N12 run on Ga2InAsSb2 (space group Imm2) finished: calculated bandgap = 0.00 eV
DFT-PBEsol run on HfNb2Mo (space group P4/mmm), +3% shear strain between [001] and [100] finished: calculated bandgap = 0.00 eV
r2SCANh run on CaHgCl2 (space group R-3m) finished: calculated bandgap = 3.92 eV
optPBE-vdW run on rhombohedral In₃Al₂P₃Sb₂ (space group No. 160), +2.25% shear deformation between [11-20] and [0001] finished: calculated bandgap = 0.00 eV
DFT (LDA) run on orthorhombic iron monoboride (space group No. 63), +6.75% shear deformation between [100] and [001] finished: calculated bandgap = 0.00 eV [observed: unstrained FeB (Pnma): band gap = 0 eV (a metal, no gap)]
sX-LDA run on tetragonal lithium metaniobate (space group No. 99) finished: calculated bandgap = 3.30 eV [observed: LiNbO3 (R3c): band gap = 4.0 eV (approximate value)]
DFT-HSE06 run on monoclinic In₂C₃N₆ (space group No. 12) finished: calculated bandgap = 2.14 eV
B3LYP run on tetragonal Cd₂SSe (space group No. 115), +4.5% (110) biaxial strain finished: calculated bandgap = 1.64 eV
DFT-HSE06 run on trigonal RbKSeS (space group No. 156) finished: calculated bandgap = 2.07 eV
r2SCAN+D3(BJ) run on IrSCl (space group P3m1) finished: calculated bandgap = 1.76 eV
DFT-HSE06 run on tetragonal TiHfIr₂ (space group No. 123) finished: calculated bandgap = 0.00 eV
DFT-HSE06 run on Zr3Ag2PdAl3 (space group P-62m), on the lattice of Zr3Rh2PdAl3 finished: calculated bandgap = 0.00 eV
DD-r2SCANH run on dehydroxylated pyrophyllite (Al₂Si₄O₁₁), ε_[010] = +1.5%, uniaxial finished: calculated bandgap = 8.79 eV
DFT-r2SCAN run on tetragonal Y₆Zn₂Al₃In (space group No. 107) finished: calculated bandgap = 0.00 eV
optB86b-vdW run on tetragonal LaY₄Cu (space group No. 123), at the lattice parameters of LaY₄Ag finished: calculated bandgap = 0.00 eV
DFT-HSE06 run on InGa4P3As2 (space group R3m), +1.5% uniaxial strain along [11-20] finished: calculated bandgap = 1.49 eV
DFT-HSE06 run on tetragonal La₃ZnN₃ (space group No. 123) finished: calculated bandgap = 0.00 eV
RS-DDH run on trigonal SeAsPO₆F₂ (space group No. 143) finished: calculated bandgap = 5.26 eV
DFT-HSE06 run on anosovite-type tritantalum pentanitride, +2.25% (010) biaxial strain finished: calculated bandgap = 1.94 eV
DSH run on orthorhombic GaAl₂N₃ (space group No. 36) finished: calculated bandgap = 5.40 eV [observed: GaAl2N3 (alloy, P63mc): band gap = 4.87 eV (film, optical transmittance and reflectance)]
GW (G₀W₀@HSE06) run on Ba3CaSe4 (space group Cmmm) finished: calculated bandgap = 3.34 eV
DD-RSH-CAM+SOC run on LuMoO4Br (space group P-1) finished: calculated bandgap = 4.27 eV
DFT-r2SCAN run on tetragonal RuPb₂ (space group No. 140) finished: calculated bandgap = 0.00 eV
WC run on rhombohedral cesium hexafluoroaurate(V) (space group No. 166), +1% (0001) biaxial strain finished: calculated bandgap = 2.60 eV
DFT-HSE06 run on monoclinic BaAu₂AgZn₂ (space group No. 12) finished: calculated bandgap = 0.00 eV
HISS run on trigonal GaInAl₂O₆ (space group No. 164) finished: calculated bandgap = 5.79 eV
HISS run on W2CuPd3 (space group Pmm2) finished: calculated bandgap = 0.00 eV
DFT-r2SCAN run on TaTi3C2N2 (space group P3m1) finished: calculated bandgap = 0.00 eV
DFT (LDA) run on V5RhGa2 (space group P-4m2) finished: calculated bandgap = 0.00 eV
DFT-HSE06 run on trigonal Al₄P₃Sb (space group No. 156), at the lattice parameters of Ga₄P₃Sb finished: calculated bandgap = 0.87 eV
AM05 run on orthorhombic NiSbTe (space group No. 31) finished: calculated bandgap = 0.00 eV
mBEEF run on tetragonal Zr₈Fe₃Ni (space group No. 89) finished: calculated bandgap = 0.00 eV